Within PET-OMat-S (machine-learned potential), Co2RuPtSi8 (space group Pmm2) is found to have a volume of 14.3 Å³ per atom.

Within PBE0@PBE, HfSnO₄ (space group Cmmm) (-0.8% equibiaxial strain in (100)) is found to have a calculated band gap of 4.74 eV.

SiO2 (space group P6422) (-2.4% biaxial strain in the (0001) plane) was studied in PBEsol (remark: doubtful), where its hole mass (harmonic mean over directions) equals 2.192 m_e.

Within PET-OMat-S (machine-learned potential), Y2Zn17 (space group R-3m) is found to have a volume of 16.1 Å³ per atom. When it is measured, the volume is 16.07 Å³/atom (diffraction).